Computed values

With HSE06, we obtain for L12 TmIn₃ a mean density of states in a window of roughly ±0.2 eV centred on EF of 0.320 states/eV per atom, a spin polarisation in the vicinity of the Fermi level of -4.49 % and a maximum local spin moment of 1.063 Bohr magnetons. Calculations on L12 Fe3Ga in Pm-3m with LDA (VWN) yield a mean density of states in a window of roughly ±0.2 eV centred on EF of 0.638 states/eV per atom, a mean Fermi velocity ⟨vF⟩ of 2.552 10⁵ m/s, a spin polarisation in the vicinity of the Fermi level of 4.23 % and a maximum local spin moment of 2.265 Bohr magnetons. Experimentally, Fe3Ga (Fm-3m) has an ordered moment of 2.5 μB (for Fe).